First-principles data

PET-MAD-S 1.6 (machine-learned potential) gives HfTiIr2Si4 (Pm) a Voigt–Reuss–Hill shear modulus of 43.71 GPa, a Hill Young's modulus EH of 117.7 GPa, a Poisson's ratio from the Hill-averaged bulk and shear moduli of 0.346, a polycrystalline P-wave velocity of 4.287 km s⁻¹, a transverse wave speed cT in a polycrystalline solid of 2.082 km s⁻¹ and an elastic-constant Debye temperature TD of 283.1 K.

Measurements on Ge (Fd-3m) find a shear modulus of 54.6 GPa, a Young's modulus of 138 GPa, a C11 of 124 GPa (diamond, 298 K, ultrasound), a C12 of 48 GPa (single crystal, 300 K), a C44 of 67.1 GPa (at room temperature, by ultrasonic waves, on a single crystal) and a Poisson's ratio of 0.27 (298 K). PBE gives Ge a Voigt–Reuss–Hill shear modulus of 44.70 GPa, a Hill Young's modulus EH of 107.2 GPa, a C11 of 104.2 GPa, a C12 of 37.05 GPa, a C44 of 54.15 GPa and a Poisson's ratio from the Hill-averaged bulk and shear moduli of 0.199.

MACE-MPA-0 (machine-learned potential) predicts that Rb2AuSbI6 (P4/mmm) has a Voigt–Reuss–Hill shear modulus of 5.96 GPa, a Hill Young's modulus EH of 15.90 GPa, a C11 of 46.68 GPa, a C12 of 10.93 GPa, a C13 of 11.24 GPa and a C33 of 12.59 GPa.

PBE+D3(BJ) gives GeSSe (P3m1) a Voigt–Reuss–Hill shear modulus of 22.28 GPa, a Hill Young's modulus EH of 56.34 GPa, a C11 of 124.0 GPa, a C12 of 40.85 GPa, a C13 of 16.72 GPa and a C33 of 36.08 GPa.

Tersoff (force field) gives wurtzite SiGe (P63mc) a Voigt–Reuss–Hill shear modulus of 56.95 GPa, a Hill Young's modulus EH of 140.1 GPa and an energy relative to the R3 phase of 0.400 meV atom⁻¹.

Stillinger-Weber (force field) gives Hg2SeTe (R3m) a Voigt–Reuss–Hill shear modulus of 16.06 GPa, a Hill Young's modulus EH of 43.19 GPa, a C11 of 69.68 GPa, a C12 of 35.92 GPa, a C13 of 33.33 GPa and a C33 of 72.72 GPa.

In experiments on MnGa2O4 (Fd-3m), the ordered moment is 3.6 μB (spinel, for Mn, Mn2+ on tetrahedral A sites, neutron diffraction). PBEsol gives MnGa2O4 (Fd-3m) a Voigt–Reuss–Hill shear modulus of 63.42 GPa, a Hill Young's modulus EH of 170.3 GPa, a highest spin magnetic moment among all atomic sites of 4.335 μB, a Poisson's ratio from the Hill-averaged bulk and shear moduli of 0.343 and a polycrystalline P-wave velocity of 6.803 km s⁻¹.

MACE-MPA-0 (machine-learned potential) gives CsAsO2 (P63/mmc) a Voigt–Reuss–Hill shear modulus of 36.60 GPa, a Hill Young's modulus EH of 93.36 GPa, a C11 of 126.2 GPa, a C12 of 49.24 GPa, a C13 of 36.06 GPa and a C33 of 128.6 GPa.

MACE-MPA-0 (machine-learned potential) gives BaPd2P2 (I4/mmm) (started as I4/mmm) a Voigt–Reuss–Hill shear modulus of 34.03 GPa, a Hill Young's modulus EH of 91.47 GPa, an energy relative to the P4/mmm phase of 49.51 meV atom⁻¹, a Poisson's ratio from the Hill-averaged bulk and shear moduli of 0.344, a polycrystalline P-wave velocity of 4.493 km s⁻¹ and a transverse wave speed cT in a polycrystalline solid of 2.191 km s⁻¹.

PET-OMat-S (machine-learned potential) gives SnHfO4 (Cmmm) a Voigt–Reuss–Hill shear modulus of 78.78 GPa and a Hill Young's modulus EH of 207.5 GPa.

CHGNet 0.3.0 (machine-learned potential) gives cubic perovskite PbSnO3 (Pm-3m) a Voigt–Reuss–Hill shear modulus of 55.56 GPa, a Hill Young's modulus EH of 146.8 GPa, a C11 of 229.3 GPa, a C12 of 89.98 GPa, a C44 of 47.73 GPa and a Poisson's ratio from the Hill-averaged bulk and shear moduli of 0.321.

rigid-ion Morse (force field) gives SrFe2TiO6 (R3) a Voigt–Reuss–Hill shear modulus of 75.61 GPa, a Hill Young's modulus EH of 197.1 GPa, a C11 of 295.3 GPa, a C12 of 130.4 GPa, a C13 of 99.47 GPa and a C33 of 263.4 GPa.